| crystal | symmetry | case | experimental value | method | remark | atomic volume [Å³/atom] |
|---|---|---|---|---|---|---|
| RhSi | No. 14 | -1.2% uniaxial deformation along [001] | unstrained RhSi (P21/c): volume = 13.04 Å³/atom (diffraction) | PET-OMAD-S (machine-learned potential) | - | 12.9 |
| MnCoSn$_{2}$ | No. 225 | ε$_{biax}$ = -1.6% in the (111) plane | - | PBEsol | not the ground state | 16.1 |
| ZnSO4 | F-43m | at 1.5 GPa | ZnSO4 (Pnma) at ambient pressure: volume = 11.48 Å³/atom (diffraction) | PBEsol | - | 19.4 |
| Si4C3Ge | Amm2 | -1% uniaxial strain along [001] | - | r2SCAN | - | 12.5 |
| hcp Al | P63/mmc | - | Al (Fm-3m): volume = 16.60 Å³/atom (diffraction) | SevenNet-0 (machine-learned potential) | - | 16.5 |
| Cd$_{2}$Sn$_{2}$S$_{3}$Te | No. 47 | - | - | PBE | - | 24.8 |
| WMo2C3 | P-6m2 | +2% uniaxial strain along [1-100] | - | r2SCAN | - | 10.5 |
| Ge$_{3}$C | No. 187 | - | - | LDA | - | 16.5 |
| TlReS$_{4}$ | No. 141 | under 1 GPa | - | revTPSS | - | 28.6 |
| tetragonal Nb$_{5}$Ge$_{3}$ | - | ε$_{biax}$ = +1% in the (001) plane | - | MACE-MPA-0 (machine-learned potential) | - | 17.0 |
| GeO$_{2}$ | No. 181 | - | GeO2 (P42/mnm): volume = 9.23 Å³/atom (diffraction) | LAK | - | 16.6 |
| ZnCr2O4 | Fd-3m | -1.2% biaxial strain in the (001) plane | unstrained ZnCr2O4 (Fd-3m): volume = 10.32 Å³/atom (298 K, diffraction) | rigid-ion Morse (force field) | not the ground state | 10.3 |
| zinc-blende ZnSe | F-43m | - | volume = 22.55 Å³/atom (diffraction) | PET-OMat-S+D3(BJ) (machine-learned potential) | - | 22.7 |
| In$_{2}$Ga$_{2}$P$_{3}$As | No. 160 | ε$_{biax}$ = +3% in the (0001) plane | - | PBEsol | - | 24.4 |
| RuCo$_{2}$Cu | No. 44 | -4.5% uniaxial deformation along [010] | - | SevenNet-0 (machine-learned potential) | - | 11.9 |
| Li$_{2}$N$_{2}$S$_{3}$O$_{3}$ | No. 5 | - | - | LDA | - | 12.6 |